Na2LiCN2 (space group P4/nmm); r²SCAN+rVV10; volume: 15.8 Å³ per atom
rutile GeO2 (space group P42/mnm); r²SCAN; volume: 9.3 Å³ per atom; vs lab value: volume = 9.26 Å³/atom (diffraction)
bismuth selenoiodide (BiSeI) (space group No. 150); rev-vdW-DF2; volume: 36.5 Å³ per atom; vs lab value: BiSeI (Pnma): volume = 32.34 Å³/atom (293 K, diffraction)
CsSc26C20 (space group Fm-3m); r²SCAN; volume: 15.1 Å³ per atom
TlMg3Zn8Te12 (space group No. 1); HSEsol; volume: 30.1 Å³ per atom
(C16H17ONSe)(C16H17O2N) (space group No. 1); r²SCAN+D4; volume: 8.9 Å³ per atom
RbFe(CO3)2 (space group No. 146); r²SCAN+U+rVV10; volume: 13.4 Å³ per atom
Al8VMo3N16H8 (space group P63/mmc); r²SCAN; volume: 9.4 Å³ per atom
tantalum ditelluride (TaTe2) (space group No. 12); rev-vdW-DF2; volume: 26.4 Å³ per atom
Hf4GaPb2N2 (space group No. 194); r²SCAN; volume: 18.8 Å³ per atom
FeNi5Ge3 (space group No. 193); r²SCAN; volume: 11.7 Å³ per atom
MgZrN2 (space group No. 160); r²SCAN; volume: 12.2 Å³ per atom
Sc4Zr2Ti3Al19 (space group No. 123); r²SCAN; volume: 17.1 Å³ per atom
Lu3NbO7 (space group P1); r²SCAN; volume: 12.5 Å³ per atom
LiLu2CuSe4 (space group No. 6); r²SCAN+rVV10; volume: 22.8 Å³ per atom
Ba4AcIn2SnO10 (space group No. 123); r²SCAN; volume: 17.0 Å³ per atom